DFT results

Sc₂InGaO₆ [R3] was studied in DFT (PBEsol), where its ΔE_f equals -2.67 eV/atom.

Ca₂VTaO₆ [P4/mmm] was studied in DFT (LDA) (remark: doubtful: it includes the strain energy of another functional's geometry), where its ΔE_f equals -3.25 eV/atom.

Within DFT (r2SCAN), ScAl3N4 [Pm-3m] is found to have a ΔE_f of -1.51 eV/atom.

A sheet of InGaSeTe [Cm] (1 layer) was studied in DFT (LDA), where its ΔE_f equals -0.24 eV/atom.

Within PET-OMAD-S (machine-learned potential), TiNbRu₂ [Fm-3m] is found to have a ΔE_f of -0.46 eV/atom.

Within DFT (r2SCAN), Ge₂SbGaTe₄Se [P3m1] (remark: doubtful: it includes the strain energy of another functional's geometry) is found to have a ΔE_f of -0.10 eV/atom.

Within PET-OMAD-S (machine-learned potential), TiGeSi [C2/c] is found to have a ΔE_f of -0.58 eV/atom.

Within DFT (r2SCAN), orthorhombic PtGe (remark: doubtful: it includes the strain energy of another functional's geometry) is found to have a ΔE_f of -0.48 eV/atom. When PtGe (Pnma) is measured, the formation enthalpy is -90.79 kJ/mol, or -0.4705 eV/atom (direct synthesis calorimetry).

Within DFT (LDA), BeGePAs [R3m] (remark: doubtful: it includes the strain energy of another functional's geometry) is found to have a ΔE_f of -0.14 eV/atom.

Fe3NiB4 [Pmn21] was studied in r²SCAN+rVV10 (remark: doubtful: it includes the strain energy of another functional's geometry), where its ΔE_f equals -0.22 eV/atom.

SnGe3 [C2/m] was studied in PBE+D3(BJ) (remark: doubtful: it includes the strain energy of another functional's geometry), where its ΔE_f equals 0.07 eV/atom.

Within PET-OMat-S (machine-learned potential), Ta₃Nb₃As₅P [Cm] is found to have a ΔE_f of -0.65 eV/atom.